Computed values

BEEF-vdW run on stannite Ag2ZnGeS4 finished: computed direct band gap = 0.616 eV; vs measured: band gap = 2.5 eV (tetragonal)
hybrid DFT (HSE06) run on silver antimony disulfide (AgSbS2) in Pnma, #62, at 3 GPa finished: computed direct band gap = 2.169 eV, median optical transition energy = 4.756 eV; vs measured: AgSbS2 (miargyrite, monoclinic, Cc) at ambient pressure: band gap = 1.72 eV (powder, diffuse reflectance spectroscopy)
DFT (PBEsol) run on NaIBr6 in P-1, #2 finished: computed direct band gap = 1.428 eV
DD-RSH-CAM run on selenious anhydride (SeO2) in P42/mbc, #135 finished: computed direct band gap = 6.683 eV, median optical transition energy = 10.17 eV
DFT (PBEsol) run on MgLa2SiO6 in R-3, #148, -2.4% biaxial strain in the (0001) plane finished: computed direct band gap = 3.905 eV
hybrid DFT (HSE06) run on zincblende beryllium telluride, +2.4% uniaxial strain along [110], other dimensions held finished: computed direct band gap = 4.274 eV, hole effective mass (harmonic mean over directions) = 0.284 m_0, strain energy = 4.771 meV atom⁻¹, axial stress under uniaxial loading (tensile positive) = 2.793 GPa; vs measured: unstrained BeTe (F-43m): smallest direct gap = 4.2 eV
GW (G0W0 from r²SCAN) run on Zn4S2SeTe in Pm, #6, -1.6% biaxial strain in the (001) plane finished: computed direct band gap = 1.867 eV
HSE12 run on Mo3S4Se2 in Cm, at 6 GPa finished: computed direct band gap = 1.734 eV
hybrid DFT (HSE06) run on PbMg2O3 in Immm, #71 finished: computed direct band gap = 2.715 eV, hole effective mass (harmonic mean over directions) = 0.453 m_0
r²SCAN0 run on tin niobate (SnNb2O6) in C2/c, #15 finished: computed direct band gap = 3.539 eV, median optical transition energy = 7.689 eV
hybrid DFT (HSE06) run on M-diniobium pentoxide, +2% uniaxial strain along [110], other dimensions held finished: computed direct band gap = 3.543 eV, strain energy = 5.025 meV atom⁻¹, axial stress under uniaxial loading (tensile positive) = 5.338 GPa; vs measured: unstrained Nb2O5 (orthorhombic, Pbam): band gap = 3.5 eV
HSE06+D3 run on C8H6Br2N2 in Pca21, #29 finished: computed direct band gap = 4.101 eV, hole effective mass (harmonic mean over directions) = 2.023 m_0
DFT (PBEsol) run on barium metaniobate (BaNb2O6) in Pmma, #51, -1.2% biaxial strain in the (001) plane finished: computed direct band gap = 2.494 eV; vs measured: unstrained BaNb2O6 (C2221): band gap = 3.77 eV (powder, diffuse reflectance)
hybrid DFT (HSE06) run on α-elemental boron in R-3m, #166, -0.8% uniaxial strain along [11-20] finished: computed direct band gap = 2.370 eV, hole effective mass (harmonic mean over directions) = 0.268 m_0, strain energy = 0.709 meV atom⁻¹, axial stress under uniaxial loading (tensile positive) = -3.857 GPa; vs measured: B (amorphous): smallest direct gap = 1.38 eV (film, from spectral dependence of imaginary permittivity, optical constants); unstrained B (β-rhombohedral, R-3m): hole mass = 1.8 m_e
hybrid DFT (HSE06) run on HgN2 in C2/m finished: computed direct band gap = 1.780 eV
r²SCAN+D3(BJ) run on monochlorogermane (GeH3Cl) in Cmc21, #36, at 4 GPa finished: computed direct band gap = 5.167 eV
r²SCAN+rVV10 run on ordered InSe0.5S0.5 in R3m, #160 finished: computed direct band gap = 0.976 eV
HSE12s run on Ti3PtS8 in R-3m, #166, at 4.5 GPa finished: computed direct band gap = 0.579 eV
DFT (r2SCAN) run on Al2PSb in I-42d, -1.6% uniaxial strain along [100] finished: computed direct band gap = 1.558 eV
DFT (LDA) run on C9H11NO3 in P1, #1 finished: computed direct band gap = 3.461 eV
GW (G0W0 from r²SCAN) run on Ca2YSbO6 in Fm-3m, #225 finished: computed direct band gap = 5.269 eV, median optical transition energy = 10.53 eV
HSE06+D3 run on fcc Rn finished: computed direct band gap = 6.071 eV, hole effective mass (harmonic mean over directions) = 1.553 m_0, Hill-averaged shear modulus GH = 0.93 GPa, modulus of elasticity (Hill average) = 2.36 GPa, elastic stiffness constant C11 = 2.38 GPa, elastic stiffness constant C12 = 1.34 GPa
GW (G0W0 from HSE06) run on CsCuSe in P63/mmc finished: computed direct band gap = 1.681 eV
hybrid DFT (HSE06) run on MgHgZnCdS4 in Cm, #8 finished: computed direct band gap = 2.089 eV, hole effective mass (harmonic mean over directions) = 0.414 m_0